Simulation summary

Cs₅CuBi₂(11-20) surface in R-3m, rhombohedral, film 6.4 angstroms in thickness / HSE / VBM depth below vacuum 1.8 eV
BiSeCl in Pnma / r²SCAN / formation energy -0.8 eV atom⁻¹
Si₂AsNO in P2₁, monoclinic / TM (remark: doubtful: it includes the strain energy of another functional's geometry) / mixing energy relative to Si₂N₂O and Si₂As₂O in the Cmc21 structure 145.1 meV atom⁻¹
Na₄NiTeO₆ in P-1, triclinic, neutral Ni vacancy defect (Vac(Ni)), 48-atom host supercell / GGA-PBEsol / net spin magnetisation per cell 4 μB / largest local spin magnetic moment μ_spin 1.496 μB
CuBiS₂ in R-3m, rhombohedral / r²SCAN / volume 27 A^3/atom; vs experiment: CuBiS2 (Pnma): volume 21.81 Å³/atom (diffraction)
Ba₅La₃S₈ in R-3m, rhombohedral, Br at the S position (Br(S)) (next to 4 Ba and 2 La), substitution level 1/16 / GGA-PBEsol / ΔE_sub 0.9 eV
Na₃Ba₃SbBi₂ in P31m, trigonal / r²SCAN / theoretical widest gap in the density of states around EF 1.073 eV / theoretical energy gap between occupied and unoccupied states 1.073 eV
V4Cr3 in Cm, (010) surface, 7.2 Å film / BLYP / density of states within about 0.2 eV of the Fermi energy 1.251 states/eV per atom
CdMgZnS3 in Pm / GGA-PBEsol / density ρ 3.730 g/cm³ / average nearest-neighbor distance ⟨dNN⟩ 2.389 Å / a-axis lattice constant 6.897 Å / unit-cell edge length b 3.965 Å / lattice parameter c 9.980 Å / angle β between the conventional lattice vectors a and c 103.3 degrees
TaNbIn in I4mm, Pb substituting for In, 1 in 9 / r²SCAN+SOC (remark: doubtful: it includes the strain energy of another functional's geometry) / ΔE_sub 0.4 eV
Ru₃Ga₂Al in Cmmm, orthorhombic / OFR2 / density of states within about 0.2 eV of the Fermi energy 0.851 states/eV per atom
LiTaIrAl(110) surface in F-43m, cubic, film 19.4 angstroms in thickness / HISS / work function φ 3.9 eV
Y₂VO₅ in C2/c, monoclinic / GGA-PBEsol / formation energy -3.2 eV atom⁻¹
CaNb2Ir2 in I4/mmm, neutral Ir vacancy, 25-atom cell, from the pure elements / PET-MAD-S 1.6 (machine-learned potential) / formation enthalpy 3.9 eV
delafossite YCuO₂ in R-3m, rhombohedral, La at the Y position (La(Y)), substitution level 1/7 / HSE (remark: doubtful: it includes the strain energy of another functional's geometry) / ΔE_sub 0.6 eV
Sr₃MnN₃ in P6₃/m, hexagonal, S at the N position (S(N)), substitution level 1/12 / GGA-PBEsol / density of states within about 0.4 eV of the Fermi energy 0.500 states/eV per atom / spin polarisation in the vicinity of the Fermi level 43.20 % / net spin magnetisation per cell 5.129 μB / largest local spin magnetic moment μ_spin 1.243 μB